Computed values

Within DFT (PBEsol), GaAlN2 [P3m1] (+2% biaxial strain in the (11-20) plane) (remark: without LO-TO splitting) is found to have a highest optical phonon frequency at Γ of 669 cm⁻¹.
An atomically thin sheet of TiGeS2Se2 was studied in DFT (PBE) (remark: doubtful), where its electronic DOS in a window of about ±0.2 eV centered on the Fermi energy equals 0.180 states/eV per atom.
An atomically thin sheet of Cs2Se was studied in PET-OMat-S (machine-learned potential), where its average in-plane Young's modulus Y2D equals 10.09 N/m.
HfGeO4 [P-4m2] (at 3 GPa) was studied in DFT (LDA), where its volume per atom equals 10 Å3/atom. As measured, HfGeO4 (I41/a) at ambient pressure has a volume of 10.34 Å³/atom (diffraction).
Within DFT (PBE), Mg4ZrN4 [P-43m] (biaxially strained by +1% in the (001) plane) is found to have a mass density of 3.320 g/cm^3, an average nearest-neighbour interatomic distance of 2.129 Å, a distance from nitrogen to the closest atom in its first coordination shell of 2.113 Å, a d_max from N to its first coordination shell of 2.186 Å and an out-of-plane strain ε⊥ for the (001) orientation of -0.662 %.
Within optB88-vdW, In [Fm-3m] (remark: doubtful: it includes the strain energy of another functional's geometry) is found to have an E − E_bcc of -6.65 meV atom⁻¹.
Within PBE+D3(BJ), Bi2Te2S [R-3m] (biaxially strained by -0.8% in the (0001) plane) is found to have a lattice constant a of 4.208 Å, a unit cell dimension c of 29.58 Å, a mass density of 7.745 g/cm^3, an average nearest-neighbour interatomic distance of 3.000 Å, a distance from bismuth to the closest atom in its first coordination shell of 2.982 Å and a d_max from Bi to its first coordination shell of 3.028 Å. In experiments on unstrained Bi2Te2S (tetradymite, R-3m), a = 4.238, c = 29.589 Å and the density is 7550 kg/m³.
Within DFT (PBEsol), CrHf4NbN6 [P-3m1] (ε = +2.4% along [0001], all other strain components zero) is found to have an average nearest-neighbour interatomic distance of 2.201 Å, a distance from niobium to the closest atom in its first coordination shell of 2.246 Å and a d_max from Nb to its first coordination shell of 2.246 Å.
Within DFT (PBEsol), FeSbO4 [Cmmm] (uniaxially strained by -1.2% along [010]) is found to have a total magnetic moment per atom of 0.0 Bohr magnetons per atom.
Within DFT (PBEsol), tetragonal EuTiO3 is found to have a total magnetic moment per atom of 1.4 Bohr magnetons per atom. When it is measured, the saturation moment per atom is 1.346 μB (perovskite, slightly tetragonal at low temperature, powder, SQUID magnetometry).
GaAlO3 [R3] (+2.25% biaxial strain in the (0001) plane) was studied in DFT (PBE) (remark: doubtful), where its hole conductivity effective mass (directional harmonic mean) equals 1.558 mₑ.
Within MACE-MPA-0 (machine-learned potential), K6BiAs [P4/mmm] is found to have an elastic tensor component C44 of 10.70 GPa, a Poisson's ratio (Voigt–Reuss–Hill average) of 0.313, a longitudinal sound speed in the polycrystalline material of 2.671 km s⁻¹, a vt (polycrystal) of 1.394 km s⁻¹ and a θD from the mean sound velocity of 139.3 K.
Within optB88-vdW, Li2TiO3 [C2/c] (remark: doubtful) is found to have a hole conductivity effective mass (directional harmonic mean) of 1.291 mₑ.
Ni3Sn4 [C2/m] was studied in DFT (PBEsol), where its lattice constant a equals 12.11 Å, its unit-cell parameter b equals 4.038 Å, its unit cell dimension c equals 5.185 Å, its mass density equals 8.839 g/cm^3, its average nearest-neighbour interatomic distance equals 2.570 Å and its β angle of the conventional unit cell equals 105.3 degrees. In experiments on Ni3Sn4 (C2/m), a = 12.214, b = 4.06, c = 5.219 Å (diffraction, on the paper's own axes) and the density is 8.64 g/cm³.
Sr2HfZrO6 [Pmm2] was studied in MACE-MPA-0 (machine-learned potential), where its lowest q = 0 optical phonon frequency ν_opt (minus sign if imaginary) equals 44.53 cm⁻¹.
Within PET-OMAD-S (machine-learned potential), SnSi5 [P3m1] (biaxially strained by +2.4% in the (0001) plane) is found to have a lowest q = 0 optical phonon frequency ν_opt (minus sign if imaginary) of 59.43 cm⁻¹.
delta′-Ti2N was studied in DFT (PBEsol), where its lattice constant a equals 4.106 Å, its unit cell dimension c equals 8.775 Å, its mass density equals 4.926 g/cm^3, its average nearest-neighbour interatomic distance equals 2.030 Å, its distance from nitrogen to the closest atom in its first coordination shell equals 2.030 Å and its d_max from N to its first coordination shell equals 2.060 Å. Experiment gives Ti2N (I41/amd) a = 4.14, c = 8.805 Å (δ', 298 K, nominal composition, outside single-phase range). Experiment gives Ti2N (P42/mnm) a density of 4.91 g/cm³ (X-ray density).
TaNbW2C4 [P2/m] was studied in DFT (PBEsol), where its electronic DOS in a window of about ±0.2 eV centered on the Fermi energy equals 0.401 states/eV per atom.
HfZr3C4 [C2/m] (+3% biaxial strain in the (010) plane) was studied in SCAN, where its electronic DOS in a window of about ±0.2 eV centered on the Fermi energy equals 0.132 states/eV per atom.
MoPtMn2 [F-43m] was studied in DFT (PBEsol), where its total magnetic moment per atom equals 1.1 Bohr magnetons per atom.
Within MACE-MPA-0 (machine-learned potential), LuYAl2O6 [P4/mmm] (at 20 GPa) is found to have a volume per atom of 9 Å3/atom.
Within DFT (LDA), ordered Ga0.75Al0.25N [P3m1] is found to have a hole conductivity effective mass (directional harmonic mean) of 0.532 mₑ.
MgZnW2O8 [P2] (biaxially strained by +1% in the (001) plane) was studied in DFT (PBE), where its electron band mass equals 1.59 mₑ.
FeSeS [Pmn21] (biaxially strained by -1.2% in the (100) plane) was studied in DFT (PBEsol), where its d_max from S to its first coordination shell equals 2.397 Å and its out-of-plane strain ε⊥ for the (100) orientation equals 0.692 %.